Er2 O6 Sr3 [#167]; hybrid DFT (HSE06) (remark: 4f levels left out); calculated least direct gap: 5.17 eV
Cd2OS [I-42d]; hybrid DFT (HSE06); volume: 20.3 Å³/atom
MgSO3 [P-43m]; DFT-PBE; formation energy: -1.83 eV/atom; vs expt.: MgSO3 (phase not stated): formation enthalpy = -241 kcal/mol (298 K)
Ce2 N3 Ni1 [#71]; DFT (r2SCAN); shear modulus: 97 GPa; Young's modulus: 249 GPa
CsMn4AsS3 [I4mm]; DFT (r2SCAN); formation energy: -0.95 eV/atom
BaZnSbH [P4/nmm], no spin; DFT-PBE; density: 5.61 g/cm³; cohesive energy: 2.55 eV/atom; states at Fermi level: 0.13 per eV per atom
Cu1 K2 Se4 V1 [#70]; DFT-PBE; formation energy: -0.91 eV/atom
VS [Pmmn]; r2SCAN+rVV10; formation energy: -1.23 eV/atom; vs expt.: VS (phase not stated): formation enthalpy = -188 kJ/mol (298 K)
Sb3 Se1 Ti5 [#193]; DFT-PBEsol; volume: 17.9 Å³/atom
zirconium trisulfide [#11]; DD-r2SCANH with spin-orbit coupling; calculated band gap: 2.26 eV; vs expt.: band gap = 2.0 eV (roughly, at an unstated temperature)
B4 Co13 Pr2 [#187]; DFT-PBE; shear modulus: 78 GPa; Young's modulus: 206 GPa
Ba3IrN3 [P63/m]; DFT-PBE; density: 6.67 g/cm³; cohesive energy: 4.58 eV/atom; states at Fermi level: 0.66 per eV per atom
Au1 Li2 P1 [#62]; hybrid DFT (HSE06); calculated band gap: 0.69 eV
Mg2 Ru4 Sb1 Sn1 [#166]; DFT (r2SCAN); net magnetic moment: 0.00 μB/atom
Li2 Na2 P2 Sr1 [#166]; LAK; density: 2.40 g/cm³; energy above competing phases: 1 meV/atom
yttrium sesquiselenide [#70]; DFT-PBE; bulk modulus: 40 GPa